Computed values

GaAl7P8 [Pm, monoclinic], -1% [010] uniaxial strain | DFT (PBEsol) (remark: without LO-TO splitting) | highest zone-center phonon 437 cm⁻¹
PbMgSSe [R3m, rhombohedral] | SevenNet-l3i5 (machine-learned potential) (remark: without LO-TO splitting) | highest zone-center phonon 218 cm⁻¹
trigonal K3NaCr2O8, -2% [0001] uniaxial strain | DFT (PBE) (remark: without LO-TO splitting) | highest zone-center phonon 966 cm⁻¹; vs experiment: unstrained K3NaCr2O8 (P-3m1): highest zone-centre phonon = 943.5 cm⁻¹ (powder, 297 K, infrared absorption)
Pb2HfTiO6 [P4mm, tetragonal] | DFT (PBE) (remark: without LO-TO splitting) | highest zone-center phonon 747 cm⁻¹
zinc blende GeC, +1.2% [111] uniaxial strain | DFT (PBE) (remark: without LO-TO splitting) | highest zone-center phonon 644 cm⁻¹
BaSrSnTiO6 [Pmmm, orthorhombic] | SevenNet-0 (machine-learned potential) (remark: without LO-TO splitting) | highest zone-center phonon 722 cm⁻¹
NbSbF [R3m, rhombohedral] | optB88-vdW (remark: without LO-TO splitting) | highest zone-center phonon 409 cm⁻¹
SnPbSi14 [P-42m] | GFN1-xTB (tight binding) (remark: without LO-TO splitting) | highest zone-center phonon 430 cm⁻¹
chalcopyrite CuGaSe2, at 4 GPa | PET-OMat-S (machine-learned potential) (remark: without LO-TO splitting) | highest zone-center phonon 251 cm⁻¹; vs experiment: CuGaSe2 (chalcopyrite, I-42d) at ambient pressure: highest zone-centre phonon = 273 cm⁻¹ (single crystal, E mode, Raman)
LaMnAl2 [P4/mmm, tetragonal] | MACE-MPA-0 (machine-learned potential) (remark: without LO-TO splitting) | highest zone-center phonon 261 cm⁻¹
Sc3AlN4 [C2/m, monoclinic], -2.4% isotropic strain within the (001) plane | DFT (PBEsol) (remark: without LO-TO splitting) | highest zone-center phonon 696 cm⁻¹
In2Ga3Sb5 [R3m, rhombohedral] | PET-OMat-S (machine-learned potential) (remark: without LO-TO splitting) | highest zone-center phonon 203 cm⁻¹
half-Heusler NiMnSb | DFT (PBEsol) (remark: without LO-TO splitting) | highest zone-center phonon 243 cm⁻¹
wurtzite ZnO [P63mc] | PBE+D3(BJ) (remark: without LO-TO splitting) | highest zone-center phonon 526 cm⁻¹; vs experiment: highest zone-centre phonon = 552 cm⁻¹ (the silent B1 mode, at 10 K, by inelastic neutron scattering, on a single crystal)
AgAlSSe [R3m, rhombohedral], +1.5% isotropic strain within the (0001) plane | r2SCAN+D3(BJ) (remark: without LO-TO splitting) | highest zone-center phonon 540 cm⁻¹
B2 WMo [Pm-3m] | DFT (PBEsol) (remark: without LO-TO splitting) | highest zone-center phonon 187 cm⁻¹